Calculated properties

| compound | space group | case | method | remark | result | lab value |
|---|---|---|---|---|---|---|
| Al3Ni2Co | P21/m | - | MEAM (force field) | doubtful: it relaxed to a cell whose proportions differ from the given one's by over 8%; without LO-TO splitting | highest zone-center phonon 459 cm-1 | - |
| L10 PtNi (110) surface | - | 11.5 Å thick | DFT (PBE) | - | work function 5.27 eV | - |
| tin dioxide | P3121 | - | HSE06@PBE | - | calculated smallest direct gap 3.360 eV | SnO2 (P42/mnm): band gap = 3.5 eV (n-type electrode) |
| nickel(III) oxide | R-3c | - | DFT (r2SCAN) | - | density of states within about 0.4 eV of the Fermi level 0.339 states/eV per atom; spin polarisation near the Fermi level 99.76 %; largest spin moment on one atom 0.962 μB | - |
| rhombohedral antimony selenide | - | 2D slab, 2 ML | PBE+D4 | - | calculated smallest direct gap 0.337 eV | bulk Sb2Se3 (Pnma): smallest direct gap = 1.22 eV |
| calcium carbide-II (010) surface | - | 4.1 Å thick | PBE0@PBE | - | electron affinity 1.55 eV | - |
| α-Si3N4 | P31c | O substituting for N (site 2 of 4), 1 in 16 | PW91 | - | calculated widest gap near the Fermi level 4.253 eV; calculated gap between filled and empty levels 0.000 eV | undoped Si3N4 (P31c): optical gap = 5.6 eV (powder, diffuse reflectance edge) |
| Cd2PbS3 (100) surface | Imm2 | 8.4 Å thick | PET-MAD-S 1.6 (machine-learned potential) | - | surface energy 0.30 J/m2 | - |
| ScNi2 | Fd-3m | Co substituting for Ni, 1 in 16 | DFT (PBEsol) | - | substitution energy 0.38 eV | - |
| InSbSeTe2 | R3m | - | PBE+D3(BJ) | - | volume 29.2 Å³/atom | - |
| La3Li3Si4 | Amm2 | - | DFT (PBEsol) | - | density 4.135 g/cm³; mean distance to the nearest neighbour 2.697 Å; lattice constant a 4.293 Å; lattice constant b 8.664 Å; lattice constant c 11.87 Å; mean distance from La to its 4 nearest neighbours 3.043 Å | - |
| Ta4N5 | I4/m | (001) surface, 8.5 Å film | DFT (PBEsol) | - | mean distance to the nearest neighbour 2.054 Å; distance between the film's outermost nuclei 6.807 Å; shortest distance between two atoms 2.020 Å | - |
| Ni4CaSrAs4 (010) surface | C2/m | 6.1 Å thick | WC | - | density of states within about 0.2 eV of the Fermi level 0.610 states/eV per atom | - |
| Cd2ZnMg3O6 | Pm | - | PBE0 | - | calculated band gap 3.14 eV | - |
| Cd2SnGeO6 | R3 | In substituting for Ge, 1 in 4 | DFT (PBEsol) | - | lattice constant a 5.459 Å; lattice constant c 13.76 Å; mean distance from the doped site to its 6 nearest neighbours 2.122 Å; change in volume per atom 3.852 % | - |
| 2H-SiGe | - | - | DFT (PBE) | doubtful: it includes the strain energy of another functional's geometry | formation energy 0.04 eV/atom | - |
| CoFeB2 (010) surface | Pmc21 | 7.8 Å thick | DFT (PBEsol) | - | magnetic moment 0.45 μB/atom | - |
| Al2GaInO6 | R3 | lead on the gallium site, 1 out of 4 | DFT (PBE) | - | net spin moment of the cell 0.924 μB; largest spin moment on one atom 0.220 μB | - |
| 1T-tantalum diselenide | - | - | PBE+D3(BJ) | - | density of states within about 0.4 eV of the Fermi level 0.468 states/eV per atom | - |
| MgZn5S6 | P3m1 | Se substituting for S (site 4 of 6), 1 in 18 | hybrid DFT (HSE06) | - | calculated widest gap near the Fermi level 3.293 eV; calculated gap between filled and empty levels 3.293 eV | - |
| ZrSnS4 | P2/m | sheet, 1 layer | DFT (LDA) | doubtful: the gap is so narrow that the bands may be crossed or inverted | calculated band gap 0.10 eV | - |
| matlockite-type BaFCl | P4/nmm | - | DFT (PBE) | - | elastic constant C44 18.11 GPa; Poisson's ratio (Hill average) 0.308; longitudinal speed of sound in a polycrystal 3.829 km/s; transverse speed of sound in a polycrystal 2.018 km/s; elastic Debye temperature 232.9 K | C44 = 20.4 GPa (sound velocities) |
| HgGeSb2 | R3m | - | MACE-MPA-0 (machine-learned potential) | - | formation energy 0.15 eV/atom | - |
| WTaN2 | P-6m2 | oxygen on the nitrogen site, 12.5% O-doped | DFT (r2SCAN) | - | density of states within about 0.4 eV of the Fermi level 0.356 states/eV per atom | - |
| CuCoSi4 | R-3m | neutral copper-on-silicon antisite defect (10-fold site), 24 atoms per supercell | DFT (PBE) | - | mean outward shift of the defect site's first shell of neighbours -0.016 Å; largest shift of a host atom 0.219 Å | - |
| BaSrC4N4S4 | C2 | - | WC | - | calculated band gap 3.70 eV | - |
| Ti3HfN4 | C2/m | - | GFN1-xTB (tight binding) | - | volume 9.4 Å³/atom | - |
| cubic silver oxide (111) surface | - | 5.6 Å thick | hybrid DFT (HSE06) | - | calculated smallest direct gap 1.578 eV | bulk Ag2O (Pn-3m): band gap = 1.4 eV |
| AlGaNP (11-20) surface | R3m | 5.1 Å thick | DFT (PBEsol) | - | surface energy 0.79 J/m2 | - |
| PbMgO2 | P4mm | - | PBE0@PBE | - | calculated smallest direct gap 3.354 eV | - |
| Pb2K2Si2O7 (10-10) surface | P-3 | 5.0 Å thick | DFT (PBE) | - | ionization potential 4.77 eV | - |
| ZnCuS2 | P-4m2 | neutral sulfur monovacancy, 32 atoms per supercell | DFT (r2SCAN) | - | density of states within about 0.4 eV of the Fermi level 0.498 states/eV per atom | - |